{"compound": "Cd2AsCl", "space_group": "P3m1", "system": "at 4.5 GPa", "method": "DFT (PBEsol)", "volume change [%]": -15.22}
{"compound": "SnZnO2", "space_group": "P-4m2, tetragonal", "method": "DFT (LDA)", "N(E) within ~0.2 eV of EF [states/eV per atom]": 0.082}
{"compound": "rock-salt NiO", "system": "ε_biax = -2% in the (001) plane", "method": "DFT (PBEsol)", "remark": "not the ground state", "density [g/cc]": 7.243, "average nearest-neighbour interatomic distance [Å]": 2.014, "minimum first-shell coordination distance d_min of Ni [Å]": 2.014, "maximum distance from Ni to its first-shell neighbors [Å]": 2.110, "out-of-plane strain ε⊥ for the (001) orientation [%]": 2.687, "lab value": "unstrained NiO (Fm-3m): density = 6.8 g/cm³ (theoretical density)"}
{"compound": "Ga3P2As", "space_group": "P3m1", "method": "rSCAN", "calculated band gap [eV]": 1.63}
{"compound": "In3GaN3As", "space_group": "P3m1, trigonal", "system": "ε_biax = +1% in the (11-20) plane", "method": "DFT (PBEsol)", "remark": "without LO-TO splitting", "highest Γ-point phonon frequency [cm^-1]": 539}
{"compound": "CsCl-type NiAl", "method": "DFT (PBE)", "bulk modulus B [GPa]": 156, "lab value": "bulk modulus = 166 GPa"}
{"compound": "TaNbMo2Co12", "space_group": "P-6m2, hexagonal", "system": "ε_biax = +0.5% in the (0001) plane", "method": "DFT (PBE)", "N(E) within ~0.4 eV of EF [states/eV per atom]": 0.939, "degree of spin polarisation around EF [%]": -10.96, "largest atomic spin magnetic moment [μB]": 0.443, "energy relative to the unstrained structure [meV atom⁻¹]": 0.757, "average in-plane stress (tensile positive) [GPa]": 2.385}
{"compound": "MoRu2Ir2Al4", "space_group": "P3m1, trigonal", "system": "+1.5% [0001] uniaxial strain", "method": "DFT (LDA)", "N(E) within ~0.2 eV of EF [states/eV per atom]": 0.714, "energy relative to the unstrained structure [meV atom⁻¹]": 1.060, "uniaxial stress (+ tensile, − compressive) [GPa]": 1.526}
{"compound": "vacancy-ordered double perovskite Rb2SeBr6", "method": "DFT (PBEsol)", "average volume per atom [A^3/atom]": 31.9}
{"compound": "MgIn2GeO6", "space_group": "P-6m2, hexagonal", "method": "DFT (r2SCAN)", "remark": "doubtful: it includes the strain energy of another functional's geometry", "enthalpy of formation [eV atom⁻¹]": -1.93}
{"compound": "β-Si3N4", "system": "ε_biax = -1% in the (0001) plane", "method": "PET-OMat-S+D3(BJ) (machine-learned potential)", "energy relative to the unstrained structure [meV atom⁻¹]": 3.563, "average in-plane stress (tensile positive) [GPa]": -5.518}
{"compound": "TaWS2Se2", "space_group": "P3m1", "method": "DFT (r2SCAN)", "N(E) within ~0.4 eV of EF [states/eV per atom]": 0.318}
{"compound": "GeSi3O8", "space_group": "C2, monoclinic", "system": "ε_biax = -1.2% in the (001) plane", "method": "DFT (PBEsol)", "calculated band gap [eV]": 4.79}
{"compound": "SnHgSTe", "space_group": "R3m, rhombohedral", "method": "DFT (PBE)", "remark": "without LO-TO splitting", "highest Γ-point phonon frequency [cm^-1]": 200}
{"compound": "Fe2N3", "space_group": "P-3m1", "method": "DFT (r2SCAN)", "N(E) within ~0.2 eV of EF [states/eV per atom]": 0.244, "degree of spin polarisation around EF [%]": 41.29, "largest atomic spin magnetic moment [μB]": 2.508}
{"compound": "InF3", "space_group": "Pm-3m, cubic", "method": "r²SCAN+SOC", "bulk modulus B [GPa]": 97}
{"compound": "Cd2SSe", "space_group": "P3m1", "system": "-1.5% biaxial strain in the (0001) plane", "method": "HSE06@PBE", "calculated band gap [eV]": 1.59}
{"compound": "InS", "system": "2D sheet", "method": "DFT (PBE)", "electron affinity [eV]": 3.77}
{"compound": "FeTaS4", "space_group": "P-6m2", "system": "+4.5% biaxial strain in the (0001) plane", "method": "rev-vdW-DF2", "N(E) within ~0.2 eV of EF [states/eV per atom]": 0.738, "degree of spin polarisation around EF [%]": -22.79, "largest atomic spin magnetic moment [μB]": 1.689, "energy relative to the unstrained structure [meV atom⁻¹]": 42.26, "average in-plane stress (tensile positive) [GPa]": 7.755}
{"compound": "Pb3MgSe4", "space_group": "R-3m, rhombohedral", "method": "DFT (PBE)", "bulk modulus B [GPa]": 50}
{"compound": "Ta2TiMoS8", "space_group": "Pmm2, orthorhombic", "method": "PBE+D3(BJ)", "enthalpy of formation [eV atom⁻¹]": -1.11}
{"compound": "Ge2SSe", "space_group": "Pmc21, orthorhombic", "system": "ε_biax = +3% in the (001) plane", "method": "PBE0@PBE", "calculated band gap [eV]": 2.33, "lab value": "unstrained Ge2SSe (alloy, Pnma): band gap = 1.38 eV (polarised absorption and photoreflectance)"}
{"compound": "WMoS2Se2", "system": "2D sheet, biaxial in-plane strain ε = +2.25%", "method": "HSE06@PBE", "calculated Eg (direct) [eV]": 1.936}
{"compound": "Ga8As5Sb3", "space_group": "Cm, monoclinic", "system": "+0.5% [001] uniaxial strain", "method": "DFT (PBE)", "unit-cell parameter a [Å]": 13.89, "length of lattice vector b [Å]": 4.190, "c lattice constant [Å]": 14.59, "density [g/cc]": 5.153, "average nearest-neighbour interatomic distance [Å]": 2.526, "minimum first-shell coordination distance d_min of As [Å]": 2.472}
{"compound": "PTaO4", "space_group": "Cmmm", "system": "+2% uniaxial strain along [010]", "method": "DFT (PBEsol)", "average volume per atom [A^3/atom]": 9.6}
{"compound": "Cu3TeS3Cl", "space_group": "R3m", "method": "DFT (r2SCAN)", "average volume per atom [A^3/atom]": 20.1, "lab value": "volume = 20.34 Å³/atom (293 K, diffraction)"}
{"compound": "NbAs", "space_group": "I41md, tetragonal", "method": "DFT (r2SCAN)", "remark": "without LO-TO splitting", "highest Γ-point phonon frequency [cm^-1]": 268, "lab value": "highest zone-centre phonon = 268 cm⁻¹ (at room temperature, by Raman spectroscopy, on a single crystal)"}
{"compound": "TaWMo2Se8", "space_group": "Cm", "system": "+1.5% uniaxial strain along [010]", "method": "PBE+D3(BJ)", "average volume per atom [A^3/atom]": 20.3}
{"compound": "SnGeBi4Te8", "system": "2D sheet, biaxial in-plane strain ε = +1.2%", "method": "DFT (r2SCAN)", "energy relative to the unstrained structure [meV atom⁻¹]": 2.009, "mean in-plane 2D stress (positive = tensile) [N/m]": 1.203}
{"compound": "Fe3CoPd3Ni5", "space_group": "Pmm2", "method": "optB86b-vdW", "N(E) within ~0.4 eV of EF [states/eV per atom]": 0.891, "degree of spin polarisation around EF [%]": -61.08, "largest atomic spin magnetic moment [μB]": 2.975}
{"compound": "Ni2GeSi", "space_group": "P21/m, monoclinic", "system": "under 4 GPa pressure", "method": "DFT (PBE)", "DOS at EF [states/eV per atom]": 0.257}
{"compound": "HfNb3Si4", "space_group": "Pmmm, orthorhombic", "system": "under 4 GPa pressure", "method": "PET-MAD-S 1.6 (machine-learned potential)", "average volume per atom [A^3/atom]": 15.7}